{"compound": "rhombohedral Ru2NiCu intermetallic", "space_group": "R-3m", "method": "PBEsol", "remark": "without LO-TO splitting", "top optical phonon [cm⁻¹]": 267}
{"compound": "orthorhombic CdBe3S3Se", "space_group": "Pmm2", "system": "+3% uniaxial strain along [100], other dimensions held", "method": "PBEsol", "remark": "without LO-TO splitting", "top optical phonon [cm⁻¹]": 591}
{"compound": "tetragonal Rb2PoI6", "space_group": "I4/m", "method": "HSE06", "remark": "without LO-TO splitting", "top optical phonon [cm⁻¹]": 137}
{"compound": "orthorhombic Ta2VSi2Ge", "space_group": "Cmmm", "method": "HSE06", "remark": "without LO-TO splitting", "top optical phonon [cm⁻¹]": 435}
{"compound": "tetragonal Cd3ZnIn2 intermetallic", "space_group": "P4/mmm", "method": "HSE06", "remark": "without LO-TO splitting", "top optical phonon [cm⁻¹]": 124}
{"compound": "cubic Be4SO7", "space_group": "F-43m", "method": "r2SCAN", "remark": "without LO-TO splitting", "top optical phonon [cm⁻¹]": 1140}
{"compound": "monoclinic Li2BiSbSe4", "space_group": "P2/m", "system": "on the lattice of Li2BiSbS4", "method": "r2SCAN+D3(BJ)", "remark": "without LO-TO splitting", "top optical phonon [cm⁻¹]": 306}
{"compound": "27R-silicon carbide", "space_group": "R3m", "system": "-0.8% biaxial strain in the (0001) plane", "method": "r2SCAN", "remark": "without LO-TO splitting", "top optical phonon [cm⁻¹]": 972, "expt.": "unstrained SiC (3C (zinc blende), F-43m): highest zone-centre phonon 797.5 cm⁻¹ (292 K, FTIR reflectance)"}